Simulation summary

At the PET-MAD-S 1.6 (machine-learned potential) level, SnSiC2 (P3m1, #156) (remark: without LO-TO splitting) shows a maximum zone-center phonon frequency (no LO-TO splitting) of 873 cm-1.
At the PET-OMat-S (machine-learned potential) level, TiMoN2 (P-6) shows a formation energy from the elements of -1.06 eV/atom.
According to HSE06@PBE, calcite LuBO3 has a calculated smallest direct gap of 7.508 eV.
Measurements on SnTe (Fm-3m) find a volume of 31.11 Å³/atom (diffraction). At the RPBE level, beta-SnTe shows a volume of 33.8 A^3/atom.